Computed values

According to SevenNet-0 (machine-learned potential), C40 chromium disilicide has a volume of 11.9 Å³/atom. Experimentally, CrSi2 (P6222) has a volume of 12.02 Å³/atom (diffraction).
According to PBE, ZrVZn (space group Imma) has a density of 6.814 g/cm³, a mean distance to the nearest neighbour of 2.669 Å, a lattice constant a of 4.880 Å, a lattice constant b of 5.407 Å, a lattice constant c of 7.667 Å and a mean distance from V to its 6 nearest neighbours of 2.576 Å.
At the r2SCAN level, a neutral Ta-site vacancy in C₃Ta₂Ti (space group I4/mmm) (relative to the pure elements, supercell of 30 atoms) (remark: doubtful: it includes the strain energy of another functional's geometry) shows a defect formation energy of 4.97 eV.
According to SCAN, ordered Ta₀.₅Nb₀.₅VO₅ (space group Amm2) (remark: doubtful: it includes the strain energy of another functional's geometry) has an energy of mixing from Ta3NbO10 and V3NbO10 in the Amm2 structure of 10.95 meV/atom.
At the r2SCAN level, a Co dopant on a Fe site in FeKTe₂ (space group C2/c) (doped at 1 in 8, biaxially strained by +3% in the (010) plane) (remark: doubtful: it includes the strain energy of another functional's geometry) shows a substitution energy of 0.72 eV.
According to PBEsol, the (11-20) surface plane of AgCuLa₂Si₂ (space group P-6m2) (thickness t = 8.5 Å) has a density of states within about 0.2 eV of the Fermi level of 0.624 states/eV per atom.
According to LDA, the (110) surface plane of Hg₂K (space group Imma) (thickness t = 4.3 Å) has a work function of 3.04 eV.
According to PBEsol, ordered Sc₀.₆Ga₀.₂Al₀.₂N (space group I4mm) has a calculated band gap of 0.22 eV.
At the r2SCAN level, a neutral N-site vacancy (next to 5 Sc and 1 Y) in N₆Sc₅Y (space group C2/m) (36-atom host supercell) shows a calculated widest gap near the Fermi level of 0.298 eV and a calculated gap between filled and empty levels of 0.000 eV.
According to SCAN, a Hf dopant on a Ti site in TiW (space group Cmmm) (doped with 25% hafnium) has a density of states within about 0.4 eV of the Fermi level of 1.159 states/eV per atom.
At the r2SCAN level, a substitutional B dopant in a sheet of carbon (doped with 12.5% boron) shows a calculated gap between filled and empty levels of 0.000 eV.
At the r2SCAN level, a neutral Se-site vacancy in rocksalt strontium monoselenide (32-atom host supercell) shows a mean outward shift of the defect site's first shell of neighbours of -0.013 Å and a largest shift of a host atom of 0.013 Å.
At the HSE06 level, the (100) surface plane of GePbSSe (space group Pmn2₁) (thickness t = 6.1 Å) shows a calculated band gap of 0.82 eV.
At the PBEsol level, ordered Sr₀.₅Ca₀.₅RuO₃ (space group I-42m) shows a net moment of 0.31 μB/atom.
According to PBE, a neutral Ti vacancy (next to 6 N) in Ti3HfCN3 (space group P4/mmm) (32-atom cell, from the pure elements) has a defect formation energy of 3.11 eV.
According to rVV10, tetragonal strontium dicarbide (space group I4/mmm) has a calculated widest gap near the Fermi level of 1.610 eV and a calculated gap between filled and empty levels of 1.610 eV.